PdNiSn4 (space group R-3m)
functional: r²SCAN+rVV10
cell volume per atom: 21.1 Å³ per atom

θ-Al2O3 (space group C2/m), +1% biaxial strain in the (001) plane
functional: DFT (LDA)
cell volume per atom: 9.4 Å³ per atom
experiment: unstrained Al2O3 (C2/m): volume = 9.37 Å³/atom (diffraction)